We ran RPA@PBEsol on D03-ordered Fe₃Al (remark: doubtful: it includes the strain energy of another functional's geometry) and found that its formation energy per atom is -0.15 eV atom⁻¹. In experiments on Fe3Al (Fm-3m), the formation enthalpy is -78 kJ/mol (assessed experimental data).